{"formula": "Na2TaNbO6", "sg": "P4/mmm, #123", "xc": "SevenNet-l3i5 (machine-learned potential)", "c44 [GPa]": 66.80, "Hill-averaged Poisson ratio": 0.275, "v_L (polycrystal) [km/s]": 7.671, "isotropic aggregate V_S [km/s]": 4.271, "θ_D^el [K]": 605.9}
{"formula": "CdZnNbVO7", "sg": "P1", "case": "-3% biaxial strain in the (001) plane", "xc": "GGA-PBE", "lattice parameter a [angstrom]": 5.203, "unit cell dimension b [angstrom]": 5.266, "c [angstrom]": 6.057, "density [g/cm³]": 4.627, "average nearest-neighbor distance ⟨d_NN⟩ [angstrom]": 1.818, "shortest center-to-vertex distance in the Nb coordination polyhedron [angstrom]": 1.843}
{"formula": "GeZr3O8", "sg": "Amm2, #38", "xc": "rev-vdW-DF2+U", "theoretical VBM–CBM gap [eV]": 2.53}
{"formula": "NaAuC2N2", "sg": "R-3, #148", "case": "P = 5 GPa", "xc": "GGA-PBEsol", "remark": "doubtful", "directionally averaged hole effective mass (harmonic mean) [m0]": 0.081}
{"formula": "Ge3S2Se2Te2", "sg": "C2/m", "xc": "r²SCAN+rVV10", "remark": "doubtful: it includes the strain energy of another functional's geometry", "E_f [eV per atom]": -0.09}
{"formula": "GeO2", "sg": "R32", "xc": "PET-OMAD-S (machine-learned potential)", "remark": "without LO-TO splitting", "maximum zone-center phonon frequency (no LO-TO splitting) [1/cm]": 951, "experiment": "GeO2 (rutile, P42/mnm): highest zone-centre phonon 870 cm⁻¹ (single crystal, nonpolarized backscattering Raman)"}
{"formula": "PbCdS2", "sg": "P3m1, #156", "case": "P = 3 GPa", "xc": "GLLB-SC", "directionally averaged hole effective mass (harmonic mean) [m0]": 0.703}
{"formula": "TiMo", "sg": "Cmmm", "xc": "optB88-vdW", "electronic DOS in a window of about ±0.2 eV centered on the Fermi energy [states/eV per atom]": 1.136, "mean Fermi speed [10⁵ m/s]": 4.634}
{"formula": "ZrTi2N3", "sg": "I4/mmm, #139", "case": "-4.5% strain along [100], no Poisson relaxation", "xc": "GGA-PBEsol", "electronic DOS in a window of about ±0.2 eV centered on the Fermi energy [states/eV per atom]": 0.361, "E(ε) − E(0) [meV atom⁻¹]": 37.25, "uniaxial tensile stress (negative in compression) [GPa]": -26.81}
{"formula": "HfTiSn2S8", "sg": "C2/m, #12", "xc": "GLLB-SC", "theoretical VBM–CBM gap [eV]": 0.92}
{"formula": "InAl2P3", "sg": "Cmc21, #36", "case": "-0.75% (001) biaxial strain", "xc": "CHGNet 0.3.0 (machine-learned potential)", "average volume per atom [Å³/atom]": 22.1}
{"formula": "MgSn3O4", "sg": "P4mm", "case": "on the lattice of CdSn3O4", "xc": "LDA", "theoretical min. direct gap [eV]": 1.751}
{"formula": "HfTiGe2", "sg": "P21/m, #11", "case": "at the lattice parameters of HfTiSi2", "xc": "GGA-PBEsol", "electronic DOS in a window of about ±0.2 eV centered on the Fermi energy [states/eV per atom]": 0.237}
{"formula": "hafnium zirconate", "sg": "Cmmm, #65", "xc": "GGA-PBEsol", "E_f [eV per atom]": -3.52}
{"formula": "WMoN2", "sg": "P-3m1, #164", "case": "+0.5% (0001) biaxial strain", "xc": "MACE-MPA-0 (machine-learned potential)", "average volume per atom [Å³/atom]": 10.0}
{"formula": "CrHfF7", "sg": "P21, #4", "xc": "PBE+U", "largest on-site spin moment [μB]": 2.910}